Au$_3$In [Pmmn, no. 59] was studied in r²SCAN, where its G equals 18 GPa and its elastic modulus equals 53 GPa. Y2RuRhGa2 [Pmn21] was studied in PBE, where its E$_{form}$ equals -0.7 eV/atom. Mn$_4$TlP$_3$ [P4/mmm, no. 123] was studied in r²SCAN, where its E$_{form}$ equals -0.4 eV/atom. Ti2NbB6 [P6/mmm] (no spin) was studied in r²SCAN, where its volume equals 9 Å3/atom. HfIr$_5$Be$_2$ [P4/mmm, no. 123] was studied in r²SCAN, where its magnetic moment equals 0.0 μB per atom. Li$_2$ZnO$_2$ [Cc, no. 9] was studied in r²SCAN, where its volume equals 9 Å3/atom. Within r²SCAN, MnPdH$_2$ [P4/mmm, no. 123] is found to have an E$_{form}$ of -0.1 eV/atom. Within r²SCAN, Pd$_5$In$_3$ [Pbam, no. 55] is found to have a volume of 17 Å3/atom. Experiment gives it a volume of 16.35 Å³/atom (diffraction). Within HSEsol, KNdS$_2$ [R$\bar{3}$m, no. 166] (remark: 4f moments left out) is found to have a magnetic moment of 0.0 μB per atom. Within r2SCAN+U, KMn$_2$O$_4$ [C2/c, no. 15] is found to have a largest local moment of 3.28 μ_B, a J$_s$ of 0.00 T and an energy by which FM order is favored over the best competing order of -10 meV per magnetic atom. Within PBEsol+DMFT at 1200 K, BeMnCl$_4$ [I$\bar{4}$, no. 82] (double counting: following, kelvin: 1200) is found to have a share of the density of states projected onto magnetic ions at the poorer gap edge in dynamical mean-field theory (0 if there is no gap or a wide band sets it) of 38 %. Ba2CoRhN2 [P-3m1] was studied in HSE06, where its calculated minimum direct energy gap equals 1.54 eV. Within r²SCAN, ZrPtSn [P$\bar{6}$2c, no. 190] is found to have a density of 11.42 g/cm3, a decomposition energy ΔE$_d$ (compound minus competing phases) of 274 meV/atom, an E$_{coh}$ of 5.76 eV/atom and a DOS at the Fermi level of 0.64 per eV per atom. Within r²SCAN, SrGeO$_3$ [P2$_1$2$_1$2$_1$, no. 19] is found to have an E$_{form}$ of -2.5 eV/atom. Within r²SCAN, Rb$_2$KTaSe$_4$ [P$\bar{1}$, no. 2] (no spin) is found to have a calculated minimum direct energy gap of 2.69 eV. GdOCl [P4/nmm] was studied in r2SCAN+rVV10, where its magnetic moment equals 0.0 μB per atom. ErCrB4 [Cmmm] was studied in PBE, where its volume equals 10 Å3/atom. Within PBE, CaYPt [Pnma, no. 62] is found to have a density of 6.80 g/cm3, a decomposition energy ΔE$_d$ (compound minus competing phases) of 6 meV/atom, an E$_{coh}$ of 4.74 eV/atom and a DOS at the Fermi level of 0.97 per eV per atom. Within PBE, half-Heusler LiInSn is found to have a density of 5.08 g/cm3, a decomposition energy ΔE$_d$ (compound minus competing phases) of -1 meV/atom, an E$_{coh}$ of 2.59 eV/atom and a DOS at the Fermi level of 0.07 per eV per atom. Within PBE, TiW2B6 [P63/mmc] is found to have a G of 182.1 GPa and an elastic modulus of 454 GPa. Bi3O4I [P4/mmm] was studied in r2SCAN+D4, where its magnetic moment equals 0.0 μB per atom. Within r2SCAN+rVV10, KCaNi$_4$As$_4$ [P4/mmm, no. 123] is found to have a volume of 18 Å3/atom. Within r2SCAN+U, MnSnO4 [P2/c] is found to have an E$_{form}$ of -1.9 eV/atom. Th$_2$Se$_3$S [P2$_1$/m, no. 11] was studied in r2SCAN+rVV10, where its density equals 8.28 g/cm3 and its E$_{coh}$ equals 6.12 eV/atom. Within HSE06, KI$_3$ [Amm2, no. 38] is found to have a calculated minimum direct energy gap of 1.45 eV. Cs$_2$Pt [Pnma, no. 62] was studied in r2SCAN+rVV10, where its E$_{form}$ equals -0.1 eV/atom. Within r²SCAN, Pa2Mo2O11 [C2/m] is found to have a volume of 20 Å3/atom. Sc$_2$MnFeC$_2$ [P$\bar{4}$2m, no. 111] was studied in r²SCAN, where its density equals 4.51 g/cm3, its E$_{coh}$ equals 5.54 eV/atom and its DOS at the Fermi level equals 0.245 per eV per atom. TlSiBO$_4$ [R$\bar{3}$, no. 148] was studied in PBE, where its magnetic moment equals 0.0 μB per atom. Within r2SCAN+U, KLa$_2$NiO$_5$ [P2$_1$/c, no. 14] (remark: the magnetic order is undecided) is found to have a largest local moment of 0.86 μ_B, a J$_s$ of 0.09 T and an energy by which FM order is favored over the best competing order of 0.0 meV per magnetic atom. Within r²SCAN, SrMnP$_2$ [Cmme, no. 67] is found to have a largest local moment of 3.39 μ_B, a J$_s$ of 0.00 T and an energy by which FM order is favored over the best competing order of -174 meV per magnetic atom. Within r²SCAN, Ba$_2$La$_3$Sb$_3$As [P6$_3$/mcm, no. 193] is found to have a density of 6.03 g/cm3, a decomposition energy ΔE$_d$ (compound minus competing phases) of 80 meV/atom, an E$_{coh}$ of 4.32 eV/atom and a DOS at the Fermi level of 0.74 per eV per atom.